Simulation summary

HfCo2Ag (P4/mmm, no. 123) | PBEsol | magnetic moment 0.21 μB/atom
Pt3B (P6322) | HSE06 (remark: doubtful: it includes the strain energy of another functional's geometry) | formation energy -0.27 eV/atom
CsC (P-62m, no. 189) | r2SCAN | lowest optical phonon at the zone centre (negative if imaginary) -47.02 cm⁻¹ | mean electronic relative permittivity 2.934 | long-wavelength refractive index (mean over directions) 1.713 | birefringence (extraordinary less ordinary index) 0.070
ordered Ga0.4Al0.6N (R3m, no. 160) | HSE06 | calculated smallest direct gap 3.998 eV [experimental value: Ga0.4Al0.6N (alloy, P63mc): band gap = 5.0 eV (film, 10 K, band-edge photoluminescence peak)]
Zr3MnO (Pm-3m, no. 221), -2% axial strain in the [110] direction | HSE06 | magnetic moment 0.63 μB/atom
LuBiO4 (P2/c, no. 13) | MGGAC | calculated smallest direct gap 1.110 eV
In5GaSe3S3 (P3m1, no. 156), +1.5% biaxial strain parallel to (0001) | HSE06+D3(BJ) | lowest optical phonon at the zone centre (negative if imaginary) 19.55 cm⁻¹
Na2SnTeO6 (R3, no. 146) | r2SCAN (remark: without LO-TO splitting) | highest zone-center phonon 678 cm-1
SiTeS (Ima2) | PET-OMat-S+D3(BJ) (machine-learned potential) | formation energy -0.33 eV/atom
cubic Hf3N4 (I-43d, no. 220), -3% axial strain in the [110] direction | r2SCAN | lowest optical phonon at the zone centre (negative if imaginary) 91.93 cm⁻¹
Cr2Mn3Al (P4/mmm, no. 123), under 5 GPa | PBEsol | lowest optical phonon at the zone centre (negative if imaginary) 113.0 cm⁻¹
27R-SiC (R3m), +1.6% biaxial strain in the (0001) plane | HSEsol | calculated band gap 2.77 eV [experimental value: unstrained SiC (α, P63mc): band gap = 3.0 eV (300 K)]